Simulation summary

monoclinic Al3 As1 Ga1 P3 (space group No. 8) was studied in PBEsol+D3(BJ), where its theoretical widest gap near the Fermi level equals 1.341 eV and its theoretical gap between filled and empty levels equals 1.341 eV.
A Pb-on-In substitution (site 4 of 4) in triclinic In2 O5 Si1 (space group No. 2) (sublattice concentration 1/8) was studied in HSE06 hybrid DFT (remark: doubtful: a hybrid seldom loses a moment, so this one has probably kept a false state from its start), where its theoretical widest gap near the Fermi level equals 2.102 eV, its theoretical gap between filled and empty levels equals 0.000 eV, its net spin moment of the cell equals 0.000 μB and its largest spin moment on one atom equals 0.000 μB.
Within DFT (PBEsol), clinohedrite (CaH2ZnSiO5) is found to have a theoretical widest gap near the Fermi level of 3.751 eV and a theoretical gap between filled and empty levels of 3.751 eV.
Within HSE06 hybrid DFT, InAsS4 (space group I-4) is found to have a theoretical widest gap near the Fermi level of 3.078 eV and a theoretical gap between filled and empty levels of 3.078 eV.
Within HSE06 hybrid DFT, a Li-on-Pb substitution (site 1 of 2) in monoclinic Mg1 Pb4 Se5 (space group No. 12) (sublattice concentration 1/12) is found to have a theoretical widest gap near the Fermi level of 1.002 eV and a theoretical gap between filled and empty levels of 0.000 eV.
monoclinic Bi2 O6 S1 (space group No. 15) was studied in DFT-LDA, where its theoretical widest gap near the Fermi level equals 2.759 eV and its theoretical gap between filled and empty levels equals 2.759 eV.
A Pd-on-Ge substitution (site 1 of 2) in orthorhombic Ge2 O8 Ti1 Zr1 (space group No. 35) (sublattice concentration 1/4) was studied in evGW@r2SCAN, where its theoretical widest gap near the Fermi level equals 3.218 eV and its theoretical gap between filled and empty levels equals 3.218 eV.
An As-on-S substitution (site 2 of 2) in triclinic Hf5 S4 Se6 (space group No. 2) (sublattice concentration 1/8) was studied in r2SCAN+D3(BJ), where its theoretical widest gap near the Fermi level equals 0.765 eV and its theoretical gap between filled and empty levels equals 0.000 eV. Measurements on undoped HfS0.8Se1.2 (alloy, CdI2-type layered hexagonal, P-3m1) find a band gap of 1.54 eV (300 K, optical absorption).
An Al-on-Cu substitution in stannite Cu2ZnGeSe4 (space group No. 121) (sublattice concentration 1/10) was studied in HSE06 hybrid DFT (remark: doubtful), where its theoretical widest gap near the Fermi level equals 0.471 eV. Experimentally, undoped Cu2ZnGeSe4 (I-4) has a band gap of 1.38 eV (powder, diffuse reflectance).
Within HSE06 hybrid DFT, a neutral O-site vacancy (4-fold site) in orthorhombic Ac1 O3 Sc1 (space group No. 74) (30 atoms/cell) is found to have a theoretical widest gap near the Fermi level of 3.270 eV and a theoretical gap between filled and empty levels of 1.986 eV.
Within HSE06 hybrid DFT, Na2CrF4 (space group P21/c) is found to have a theoretical widest gap near the Fermi level of 3.560 eV, a theoretical gap between filled and empty levels of 3.560 eV and a largest spin moment on one atom of 3.312 μB.
monoclinic Ag2 K3 Rb1 Sb2 (space group No. 6) was studied in TPSSh, where its theoretical widest gap near the Fermi level equals 1.646 eV and its theoretical gap between filled and empty levels equals 1.646 eV.
Within DD-r2SCANH, orthorhombic Ag1 S1 Sc1 Se2 Sr1 (space group No. 63) is found to have a theoretical widest gap near the Fermi level of 1.977 eV and a theoretical gap between filled and empty levels of 1.977 eV.
A Sr-on-Cs substitution (5-fold site) in triclinic Cs3 Mn1 O3 (space group No. 1) (sublattice concentration 1/12) was studied in DFT (PBEsol) (remark: doubtful: the moment doesn't fit the electron count, so bands are partly filled on this k-mesh), where its theoretical widest gap near the Fermi level equals 0.595 eV and its theoretical gap between filled and empty levels equals 0.000 eV.
A Fe-on-Ta substitution in monoclinic O6 Sn1 Ta2 (space group No. 15) (sublattice concentration 1/8) was studied in RS-DDH (remark: doubtful), where its theoretical widest gap near the Fermi level equals 0.550 eV.
Within DFT (PBEsol), a Cl-on-S substitution (site 1 of 3) in monoclinic Hf3 S8 Sr2 (space group No. 12) (sublattice concentration 1/16) is found to have a theoretical widest gap near the Fermi level of 1.655 eV and a theoretical gap between filled and empty levels of 0.000 eV.
A neutral O vacancy in SnGeSiO6 (space group P312) (27-atom cell) was studied in DSH, where its theoretical widest gap near the Fermi level equals 3.453 eV and its theoretical gap between filled and empty levels equals 3.453 eV.
Within HSE06+D3(BJ), hexagonal Ga4 S1 Se3 (space group No. 187) is found to have a theoretical widest gap near the Fermi level of 1.780 eV and a theoretical gap between filled and empty levels of 1.780 eV.
Within DFT-LDA, a Cr-on-Ag substitution in 2H delafossite AgAlO2 (sublattice concentration 1/8) (remark: doubtful: the run may have ended in a false, metastable or unconverged electronic or spin state) is found to have a theoretical widest gap near the Fermi level of 0.617 eV and a theoretical gap between filled and empty levels of 0.000 eV. Experimentally, undoped AgAlO2 (Pna21) has a band gap of 2.83 eV.
hexagonal Mo3 S6 Se2 V1 (space group No. 187) was studied in HSE12s, where its theoretical widest gap near the Fermi level equals 0.968 eV, its theoretical gap between filled and empty levels equals 0.968 eV and its largest spin moment on one atom equals 1.350 μB.
A neutral In antisite on the Ga site (site 2 of 5) in monoclinic Ga5 In3 S2 Se6 (space group No. 6) (32 atoms/cell) was studied in HSE06+D3(BJ), where its theoretical widest gap near the Fermi level equals 1.582 eV and its theoretical gap between filled and empty levels equals 1.582 eV.
A neutral P-site vacancy (site 1 of 4) in monoclinic B1 Ga4 N1 P4 (space group No. 8) (30 atoms/cell) was studied in HSE06 hybrid DFT, where its theoretical widest gap near the Fermi level equals 0.797 eV, its theoretical gap between filled and empty levels equals 0.797 eV, its net spin moment of the cell equals 1 μB and its largest spin moment on one atom equals 0.177 μB.
A neutral Si vacancy in HfSn2SiO8 (space group I-4m2) (48-atom cell) was studied in HSE12, where its theoretical widest gap near the Fermi level equals 3.407 eV, its theoretical gap between filled and empty levels equals 3.407 eV, its net spin moment of the cell equals 4 μB and its largest spin moment on one atom equals 0.781 μB.
Within r2SCAN-L, a Si-on-Pb substitution in galena (PbS) (space group No. 225) (sublattice concentration 1/16) (remark: doubtful: the k-points may have missed a band edge, or a crossing of bands) is found to have a theoretical widest gap near the Fermi level of 0.308 eV and a theoretical gap between filled and empty levels of 0.308 eV. Experimentally, undoped PbS (Fm-3m) has a band gap of 0.41 eV (direct).